First-principles data

orthorhombic Cs2TlF5 [Cmcm] by r2SCAN meta-GGA => average volume per atom 24.1 Å^3/atom
tetragonal LiInBr2 [I4/mcm] by r2SCAN+rVV10 => average volume per atom 26.3 Å^3/atom
trigonal Mg2ZrBr6 [P3m1] by rev-vdW-DF2 => average volume per atom 25.8 Å^3/atom
tetragonal CrGeO4 [I4_1md] by r2SCAN meta-GGA => average volume per atom 9.4 Å^3/atom
cubic Cs2HgS [Fm-3m] by DFT (PBE) => average volume per atom 39.4 Å^3/atom
tetragonal Rb2ScCrF6 [I4/mmm] by r2SCAN+U => average volume per atom 17.1 Å^3/atom
monoclinic Pb3(PF6)F5 [C2/m] by r2SCAN+rVV10 => average volume per atom 13.8 Å^3/atom
Tb6OsIr [P21/m] by r2SCAN meta-GGA => average volume per atom 26.8 Å^3/atom
monoclinic GeTa2O7 [C2] by DFT (PBE) => average volume per atom 13.0 Å^3/atom
tetragonal BaCrCl4 [I4/mcm] by r2SCAN+U => average volume per atom 28.7 Å^3/atom
tetragonal SrSc2ThO6 [I-42m] by r2SCAN meta-GGA => average volume per atom 13.1 Å^3/atom
rhombohedral TlSiBO4 [R-3] by DFT (PBE) => average volume per atom 16.0 Å^3/atom
orthorhombic WOsB [Pnma] by DFT (PBE) => average volume per atom 12.0 Å^3/atom
rhombohedral ThUN2 [R-3m] by r2SCAN meta-GGA => average volume per atom 15.9 Å^3/atom
cubic BiF3 [Pm-3m] by r2SCAN meta-GGA => average volume per atom 23.2 Å^3/atom; vs experiment: BiF3 (Fm-3m): volume 12.10 Å³/atom (295 K, diffraction)
CdS [P63/mmc] by DFT (PBE) => average volume per atom 21.1 Å^3/atom; vs experiment: CdS (F-43m): volume 24.81 Å³/atom (diffraction)
BiB2O3F3 [P1] by r2SCAN meta-GGA => average volume per atom 12.3 Å^3/atom
orthorhombic RbHgScF6 [Pmmm] by r2SCAN+rVV10 => average volume per atom 19.1 Å^3/atom
Sr2Co2O5 [I-42m] by r2SCAN+U => average volume per atom 13.6 Å^3/atom; vs experiment: Sr2Co2O5 (Ima2): volume 13.36 Å³/atom (diffraction)
hexagonal Ni3Pt [P6_3/mmc] by DFT (PBE) => average volume per atom 12.2 Å^3/atom
TlRh2SbO6 [P63/m] by r2SCAN+rVV10 => average volume per atom 16.0 Å^3/atom
hexagonal AcGe2 [P6/mmm] by DFT (PBE) => average volume per atom 26.7 Å^3/atom
SbSI3Cl6 [R-3m] by r2SCAN+D4 => average volume per atom 32.3 Å^3/atom
monoclinic HI [C2/c] by r2SCAN+D4 => average volume per atom 29.3 Å^3/atom; vs experiment: volume 28.91 Å³/atom (diffraction)
tetragonal Sr2MnMoO6 [I4/mmm] by r2SCAN meta-GGA => average volume per atom 12.2 Å^3/atom; vs experiment: Sr2MnMoO6 (P21/c): volume 12.81 Å³/atom (diffraction)
trigonal Na2LiAl(BO3)2 [P-3m1] by r2SCAN meta-GGA => average volume per atom 9.5 Å^3/atom
rhombohedral Ag2TcBr6 [R-3] by r2SCAN+rVV10 => average volume per atom 26.3 Å^3/atom
KSnP [P-6m2] by r2SCAN+rVV10 => average volume per atom 29.0 Å^3/atom
monoclinic Ba2P7I [P2_1/m] by r2SCAN meta-GGA => average volume per atom 27.3 Å^3/atom
cubic Sc6Rh16Si7 [Fm-3m] by r2SCAN meta-GGA => average volume per atom 14.7 Å^3/atom
orthorhombic SiNBr [Pca2_1] by r2SCAN meta-GGA => average volume per atom 19.4 Å^3/atom
monoclinic As3POS5 [Cm] by r2SCAN+D4 => average volume per atom 25.1 Å^3/atom